With rVV10, we obtain for a neutral Te interstitial in SnPtS2Te2 in Pm (24-atom cell) an electronic DOS in a window of about ±0.4 eV centered on the Fermi energy of 0.394 states/eV per atom. Calculations on Ti2Co3Al3 in P4mm with vdW-DF3-opt2 yield an electronic DOS in a window of about ±0.4 eV centered on the Fermi energy of 0.635 states/eV per atom. Calculations on a neutral vacant Nb site (Va_Nb) in LuSi2NbO8 in I-4 (periodic cell with 48 atoms) with r2SCAN+rVV10 yield a net spin magnetization integrated over the cell of 5 μ_B and a largest local magnetic moment (spin contribution) of 0.456 μ_B. Calculations on a Gd dopant on a La site (Gd_La) in La2Ir4Sn3Sb in C222 (1/6 substitution) with DFT-r2SCAN yield an energy of substitution of 0.6 eV. With DFT-r2SCAN, we obtain for Cr substituting for V in CaV2O5 in Pmmn (1 in 8) (remark: not the ground state; doubtful) an energy of substitution of 2.1 eV. Calculations on V8N in P4_2/mnm with r2SCAN+rVV10 yield an average volume per atom of 12 Å^3/atom. Calculations on a (010) slab of IrF4 in Fdd2 (11.9 Å slab) with DFT-HSE06 yield a largest local magnetic moment (spin contribution) of 1.552 μ_B. With DFT-PBEsol, we obtain for a neutral Cr-on-Al antisite in Ti4CrAlN2 in P-6m2 (32-atom cell) an electronic DOS in a window of about ±0.4 eV centered on the Fermi energy of 0.744 states/eV per atom, a spin polarization around the Fermi energy of -4.25 % and a largest local magnetic moment (spin contribution) of 2.578 μ_B. Calculations on Zr2O in P-3m1 with DFT-r2SCAN yield an electronic DOS in a window of about ±0.4 eV centered on the Fermi energy of 0.316 states/eV per atom. With DFT-r2SCAN, we obtain for a (110) slab of La2Ni2Ga in Cmmm (11.3 Å slab) a work function of 2.4 eV. With rev-vdW-DF2, we obtain for Bi6SeS5Te3 in Cm an effective mass of electrons of 0.20 m_e. Calculations on a Si dopant on a B site (Si_B) (site 3 of 4) in Al4B4N7P in Pm (Si doping level: 12.5%) with DFT-PBEsol yield an electronic DOS in a window of about ±0.4 eV centered on the Fermi energy of 0.078 states/eV per atom. With DFT-PBEsol, we obtain for the (001) surface of TiMoSi4 in C2/m (7.1 Å film) a work function of 4.4 eV. Calculations on a Cd dopant on a Hg site (Cd_Hg) (site 2 of 2) in Hg2Zn3Se4Te in Cm (1/6 substitution) with r2SCAN+SOC (remark: doubtful: it includes the strain energy of another functional's geometry) yield an energy of substitution of -1.0 eV. With DFT-r2SCAN, we obtain for Br substituting for Te (site 10 of 10) in Ge2Bi2Te5 in P1 (1 in 20) (remark: doubtful: it includes the strain energy of another functional's geometry) an energy of substitution of -0.5 eV. With PBE0, we obtain for a Ta dopant on a Ge site (Ta_Ge) in orthorhombic MgGeN2 in Pna2_1 (1/8 substitution) (remark: doubtful: the moment doesn't fit the electron count, so bands are partly filled on this k-mesh) a calculated largest Eg near the Fermi energy of 3.773 eV, a calculated electronic gap between occupied and empty levels of 0.000 eV, a net spin magnetization integrated over the cell of 0.750 μ_B and a largest local magnetic moment (spin contribution) of 0.518 μ_B. In the lab, MgGeN2 (Pna21) shows a band gap of 4.28 eV (film, optical transmittance). With LAK, we obtain for LiCN in Pnma a calculated E_gap of 6.3 eV. Calculations on a (100) slab of TiCoGe in Pnma (9.2 Å slab) with DFT-HSE06 yield an electronic DOS in a window of about ±0.2 eV centered on the Fermi energy of 0.101 states/eV per atom. With DSH, we obtain for In2Ge2O7 in I4_1/amd a calculated largest Eg near the Fermi energy of 3.953 eV and a calculated electronic gap between occupied and empty levels of 3.953 eV. Measurements on In2Ge2O7 (C2/m) find a band gap of 4.43 eV. With DFT-PBEsol, we obtain for Sc2Te in C2/m a unit cell dimension a of 15.00 Å, a length of lattice vector b of 3.893 Å, a c lattice constant of 10.46 Å, a mass density of 4.738 g/cm^3, a mean nearest-neighbour (NN) spacing of 2.924 Å and a lattice parameter β (conventional cell) of 93.03 degrees. Calculations on α-CuGaO2 with ωB97X yield a calculated largest Eg near the Fermi energy of 7.895 eV and a calculated electronic gap between occupied and empty levels of 7.895 eV. Experiment gives it a band gap of 2.55 eV (powder, optical absorption). Calculations on ZrInSb2 in Amm2 with HISS yield an electronic DOS in a window of about ±0.4 eV centered on the Fermi energy of 0.251 states/eV per atom. With DFT-PBEsol, we obtain for a (100) slab of Ta3Mo5 in I4mm (6.7 Å slab) an E_surf of 3.2 J/m². With DFT-r2SCAN, we obtain for a Bi dopant on a Te site (Bi_Te) in CuZn2GaTe4 in I-42m (1/16 substitution) an energy of substitution of 1.7 eV.